crystal	symmetry	theory	result	measured
antiperovskite InSc₃B	-	r2SCAN	volume 21 Å³/atom	volume 18.96 Å³/atom (diffraction)
Pb₄O₉P₂	P2₁/c	r2SCAN	shear modulus 22.4 GPa; Young's modulus 54.8 GPa; Poisson ratio 0.23; density 7.14 g/cm³; hydrostatic bulk modulus 32.2 GPa; universal anisotropy index 0.73	-
Mn2Au4Zn3	C2/m	r2SCAN	mean Bader charge (Mn) 0.93 e; mean Bader charge (Au) -0.78 e; mean Bader charge (Zn) 0.42 e	-
CaGe₅Br₁₂	C2/m	HSE06	calculated band gap with spin-orbit coupling 3.00 eV	-
NpLiK₂Se₄	P2/m	r2SCAN+rVV10	net magnetic moment 0.0 μB/atom	-
monoclinic SiAs	C2/m	r2SCAN	r2SCAN gap without the coupling 1.21 eV	band gap 1.45 eV (powder, diffuse reflectance)
IrGe4	P3121	r2SCAN	bulk modulus 123 GPa	-
CuSm₂RbS₄	Cmcm	r2SCAN	mean electron effective mass 0.64 m_e	-
Ag₃SrS₃	R3̄	r2SCAN	interband ε2 (0.5 eV) 22; interband ε2 (0.75 eV) 6.1; interband ε2 (1 eV) 2.3; interband ε2 (1.25 eV) 1.0; interband ε2 (1.5 eV) 0.39; interband ε2 (2 eV) 0.20	-
AgCuF3	P63/mmc	r2SCAN	electron mass (in the ab plane) 2.7 m_e; electron mass (along c) 4.0 m_e	-
4H-barium rhodate	-	r2SCAN	colour CIELAB (L*) 54; colour CIELAB (a*) -3; colour CIELAB (b*) 4; colour CIELAB (C*) 5	-
Sr2MnSi2O7	P-421m	r2SCAN+U	hole mass (along c) 38 m_e	-
CaVP2O7	P21/c	r2SCAN+U	electrons per atom (filled shells, V 3d) 3.4; band centre from the valence band top (filled shells, V 3d) -0.71 eV; electrons per atom (filled shells, P 3p) 0.9; band centre from the valence band top (filled shells, P 3p) -7.79 eV; electrons per atom (filled shells, O 2p) 4.9; band centre from the valence band top (filled shells, O 2p) -5.65 eV	-
La₄Sr₂P₃O₂	I4/mmm	r2SCAN+rVV10	electrons per atom (filled shells, O 2p) 4.8; band centre from the Fermi level (filled shells, O 2p) -5.22 eV	-
Ca4Rh3	C2/c	r2SCAN	states at the Fermi level 0.66 per eV per atom	-
Cs2KIrF6	Fm-3m	r2SCAN	calculated least direct gap with spin-orbit coupling 2.75 eV	-
Li₈PoO₆	R3̄	r2SCAN shifted to the HSE06 gap	onset of direct absorption at 1 per μm 4.46 eV; calculated onset above band gap 0.15 eV; onset of direct absorption at 10 per μm 4.57 eV; direct absorption at 589 nm 0.00 per μm; efficiency of an ideal solar cell 0.5 μm thick by direct absorption 0.0 %	-
Ag₄RuSc₅	P4/mmm	r2SCAN	permittivity at 633 nm (ε1) -1.1; permittivity at 633 nm (ε2) 11	-
Sn₇Ce₃	Cmmm	r2SCAN	electrons per atom (filled shells, Sn 5p) 2.5; band centre from the Fermi level (filled shells, Sn 5p) -2.47 eV	-
barium diselenide	Cm	r2SCAN+rVV10 shifted to the HSE06 gap	refractive index at 589 nm (along b) 2.35; refractive index at 589 nm (at 25° from c) 2.42; refractive index at 589 nm (at 46° from a) 3.31	-
CaGaO₄B	Ccc2	r2SCAN	gap slope with pressure 37.1 meV/GPa; calculated gap slope with log volume -3.25 eV; calculated least direct gap slope with log volume -5.18 eV; hydrostatic bulk modulus 87.6 GPa	-
UTlNa₂Cl₆	R3	r2SCAN+U	mean Bader charge (Na) 0.89 e; mean Bader charge (Tl) 0.77 e; mean Bader charge (U) 2.14 e; mean Bader charge (Cl) -0.78 e	-
In₇Ni₂Mg₃	Cmmm	r2SCAN	interband ε2 (3 eV) 12; interband ε2 (5 eV) 2.8	-
C₂₃H₁₆	P2₁	r2SCAN+rVV10	nearest neighbours (C–H) 1.08 Å; nearest neighbours (C–C) 1.37 Å	-